Simulation summary

Task: estimate the HSE06 result for CuNiSn4 in R-3m.
Answer: V/N 21.1 Å^3/atom

Experimentally, unstrained PdPtF6 (R-3) has a volume of 13.11 Å³/atom (diffraction).
Task: estimate the OFR2 result for rhombohedral PdPtF$_6$ in R$\bar{3}$ (ε_[0001] = -0.5%, uniaxial).
Answer: V/N 12.9 Å^3/atom

Q: What does PBEsol give for NbAl in P21/m?
A: The V/N is 16.4 Å^3/atom.

Task: estimate the HISS result for rhombohedral LaLuS$_2$ in R$\bar{3}$m.
Answer: V/N 22.2 Å^3/atom

Task: estimate the r2SCAN result for trigonal Hf$_2$SiN$_4$ in P$\bar{3}$m1.
Answer: V/N 13.4 Å^3/atom

Q: What does PBEsol give for orthorhombic Ca$_4$Bi$_6$O$_{13}$ in Amm2 (at 10 gigapascals)?
A: The V/N is 14.3 Å^3/atom.

As measured, unstrained Ti6O (P-31m) has a volume of 15.43 Å³/atom (diffraction).
Q: What does LDA give for trigonal Ti$_6$O in P$\bar{3}$1m (ε_[0001] = +1.2%, uniaxial)?
A: The V/N is 14.4 Å^3/atom.

Task: estimate the HSE06 result for SrCuPF in P4/nmm.
Answer: V/N 17.3 Å^3/atom